{"compound": "LaGdO₂", "space_group": "#166", "method": "r2SCAN meta-GGA", "bulk modulus [GPa]": 123}
{"compound": "K₄Zr₅O₁₂", "space_group": "#164", "method": "r2SCAN meta-GGA", "volume per atom [Å³ per atom]": 15, "experiment": "volume = 14.58 Å³/atom (diffraction)"}